Compound & Space group & System & Method & Remark & Result & experiment \\
\hline
orthorhombic CuFeIrS$_{4}$ & Imma & - & DFT-r2SCAN & - & visible light transmittance of a film 10 nm thick 40 %; −ε′/ε″ (633 nm) 0.00; reflectance R at λ = 633 nm 33 %; reflectivity difference ΔR between polarisations at λ = 633 nm 1 points; CIELAB a* − b* 0.0 & - \\
monoclinic K$_{2}$Sb$_{3}$Te$_{6}$ & C2/m & - & r2SCAN+rVV10 & - & mass per unit volume 4.97 g/cc; energy relative to competing phases 38 meV per atom; cohesive energy per atom 2.73 eV/atom; electronic DOS g(E$_{F}$) 0.45 per eV per atom & - \\
cubic Ca$_{3}$La$_{2}$Ge$_{3}$O$_{12}$ & Ia$\bar{3}$d & - & DFT-r2SCAN & - & computed band-gap energy 3.65 eV & - \\
orthorhombic HfSb & Cmcm & - & DFT-r2SCAN & - & ω$_{p}$,mid/ω$_{p}$,max (principal values) 0.97; flat-surface absorptance averaged over the solar spectrum 50 %; visible light transmittance of a film 10 nm thick 24 %; −ε′/ε″ (633 nm) 0.00; reflectance R at λ = 633 nm 49 %; reflectivity difference ΔR between polarisations at λ = 633 nm 6 points & - \\
BiNi2InO6 & R3 & - & r2SCAN+DMFT at 600 K with no U on the anions, paramagnetic, from the conductivity under 0.5 eV & as a metal, which may be false & effective plasma frequency ω$_{p}$ from the DMFT optical spectral weight below 0.5 eV 0.99 eV & - \\
(100)-oriented tetragonal BaCu$_{2}$O$_{2}$ surface & I4$_{1}$/amd & - & r2SCAN+rVV10 & may be polar & surface formation energy 1.01 J m⁻² & - \\
tetragonal AgAl$_{3}$As$_{2}$Te$_{2}$ & P$\bar{4}$m2 & temperature: 300 & DFT-PBEsol & - & c-axis lattice thermal conductivity at 300 K (BTE, PBEsol) 1.32 W/m·K & - \\
monoclinic Bi$_{2}$NiMnO$_{6}$ & C2/c & - & derived from displacements and Berry phases for the dielectric response (r2SCAN+U) & - & average frequency ω$_{avg}$ of the polar lattice vibrations 94 1/cm & - \\
(110)-oriented tetragonal AgCuIn$_{10}$S$_{16}$ surface & P$\bar{4}$m2 & - & DFT-r2SCAN & - & ionization potential 5.59 eV & - \\
AgAlO2 & P63/mmc & - & r2SCAN0 & - & low-frequency dielectric constant 9.4 & - \\
θ-CuAl2 & I4/mcm & - & DFT-r2SCAN & - & rigidity modulus 44 GPa; E-modulus 116 GPa & shear modulus = 41.4 GPa (4.2 K, ultrasonic pulse-echo), Young's modulus = 109.9 GPa (theta phase, 4.2 K, pulse-echo-overlap ultrasound) \\
tetragonal MgGaCrO$_{4}$ & P4$_{1}$22 & - & r2SCAN+U & without scattering by spins & κ$_{L}$ along a at 300 K (BTE, r2SCAN+U) 48.00 W/m·K; lattice thermal conductivity along the b axis at 300 K (BTE, r2SCAN+U) 48.00 W/m·K; c-axis lattice thermal conductivity at 300 K from the Boltzmann transport equation with r2SCAN+U 48.52 W/m·K; maximum directional κ$_{L}$ at 300 K from the r2SCAN+U phonon Boltzmann transport equation 48.52 W/m·K; r2SCAN+U BTE mean phonon thermal conductivity at 300 K neglecting phonon-isotope scattering 49.20 W/m·K & - \\
(112)-oriented tetragonal BaCuO$_{2}$ surface & P4/mmm & - & DFT-r2SCAN & - & surface formation energy 0.66 J m⁻² & - \\
rhombohedral InCrF$_{6}$ & R$\bar{3}$ & - & DFT-HSE06 & without scattering by spins & a-axis lattice thermal conductivity at 300 K (BTE, HSE06) 3.76 W/m·K; HSE06 phonon thermal conductivity in the b direction at 300 K from Boltzmann transport theory 3.76 W/m·K; c-axis lattice thermal conductivity at 300 K from the Boltzmann transport equation with HSE06 5.42 W/m·K; isotopically pure mean κ$_{L}$ at 300 K (HSE06, BTE) 4.31 W/m·K; lattice thermal conductivity along the most conductive direction at 300 K from the Boltzmann transport equation with HSE06 5.42 W/m·K & - \\
Li3AgS2 & Ibam & - & evGW0 from r2SCAN & - & evGW0 direct band gap 3.80 eV & - \\
moncheite (PtTe$_{2}$) & - & - & r2SCAN+rVV10 & - & mass per unit volume 9.97 g/cc; energy relative to competing phases -80 meV per atom; cohesive energy per atom 4.14 eV/atom; electronic DOS g(E$_{F}$) 0.40 per eV per atom & density = 10.16 g/cm³ (moncheite) \\
rhombohedral Ca$_{3}$ZnO$_{4}$ & R$\bar{3}$c & - & DFT-r2SCAN & - & mass per unit volume 3.94 g/cc; energy relative to competing phases 159 meV per atom; cohesive energy per atom 5.05 eV/atom & - \\
(01$\bar{1}$1)-oriented trigonal BaSn$_{2}$ surface & P$\bar{3}$m1 & - & r2SCAN+rVV10 & - & surface formation energy 0.60 J m⁻² & - \\
Ag2HgSiO4 & Fmm2 & - & r2SCAN+rVV10 & - & enthalpy of formation -1.25 eV/atom & - \\
triclinic CuGeF$_{6}$ & P$\bar{1}$ & - & DFT-r2SCAN & - & magnetic moment 0.00 μB/atom & - \\
Ca3ZnGe3 & C2/m & - & DFT-r2SCAN & - & mass per unit volume 4.19 g/cc; energy relative to competing phases 29 meV per atom; cohesive energy per atom 3.44 eV/atom; electronic DOS g(E$_{F}$) 0.21 per eV per atom & - \\
(10$\bar{5}$)-oriented monoclinic ordered K$_{0.8}$Na$_{0.2}$NbO$_{3}$ surface & Pm & - & DFT-r2SCAN & - & surface formation energy 0.71 J m⁻² & - \\
TaRu2 & Pnma & (010) surface & DFT-r2SCAN & - & work function 4.56 eV & - \\
hexagonal Li$_{2}$O$_{2}$ & P6$_{3}$/mmc & - & PBE0 & - & low-frequency dielectric constant 9.5 & - \\
tetragonal ZrRhCu & P4/nmm & - & DFT-r2SCAN & - & cell volume per atom 16.1 Å^3/atom & - \\
ScCuSi & P-62m & - & DFT-r2SCAN & - & rms Fermi velocity 4.06 10⁵ m/s; ħω_p,a 1.78 eV; plasma energy along the b direction 1.78 eV; intraband plasma frequency for c-axis polarisation 2.74 eV & - \\
tetragonal BeCdSi$_{2}$As$_{4}$ & I$\bar{4}$ & temperature: 600, bands: hse06, carriers: holes, doping: 19 & r2SCAN's bands fitted to HSE06's (without spin-orbit coupling) & - & HSE06 band gap of the band structure used 1.80 eV & - \\
rhombohedral CaCoTi(PO$_{4}$)$_{3}$ & R3c & - & Slack's formula on r2SCAN+U's elastic constants & - & lattice thermal conductivity at 300 K from the Slack model 2.88 W/m·K & - \\
monoclinic Cu$_{2}$SiS$_{3}$ & - & - & DFT-HSE06 & - & computed band-gap energy 2.52 eV & band gap = 2.56 eV (powder) \\
orthorhombic Zr$_{4}$Al$_{2}$S & Amm2 & - & r2SCAN+rVV10 & - & rigidity modulus 50 GPa; E-modulus 130 GPa & - \\
wolframite-type InNbO$_{4}$ & - & - & r2SCANh & - & enthalpy of formation -2.52 eV/atom & - \\
MgAl2SiN4 & I-42m & - & DFT-r2SCAN & - & mass per unit volume 3.22 g/cc; energy relative to competing phases 42 meV per atom; cohesive energy per atom 5.55 eV/atom & - \\